Calculated properties

| compound | space group | method | cell volume per atom [A^3/atom] | measured |
|---|---|---|---|---|
| TlIn8Pb2 | I4/mmm | r2SCAN | 27.6 | - |
| K3SbSeS3 | R3c | r2SCAN+rVV10 | 29.2 | - |
| (SF₃)(BF₄) | I23, cubic | r2SCAN+rVV10 | 24.9 | (SF3)(BF4) (Pnma): volume 13.77 Å³/atom (diffraction) |
| WO₃ | C2, monoclinic | r2SCAN | 14.2 | WO3 (P21/c): volume 13.22 Å³/atom (diffraction) |
| LiGaAs₄ | P2₁/c, monoclinic | r2SCAN+rVV10 | 24.0 | - |
| Al₂Nb₆O₁₁ | P3̄m1, trigonal | HSE06 | 11.6 | - |
| Po₂Te | C2, monoclinic | r2SCAN | 37.6 | - |
| LaMgPt | P-62m | r2SCAN | 23.5 | - |
| Cs2TeO3 | P-3 | r2SCAN | 26.6 | - |
| Na₂SnCl₄ | Fmm2, orthorhombic | r2SCAN+rVV10 | 26.0 | - |
| Mg₂Fe₃Si₃N₈ | P4̄, tetragonal | r2SCAN | 10.7 | - |
| PbPtO₂ | Imma, orthorhombic | r2SCAN | 15.4 | - |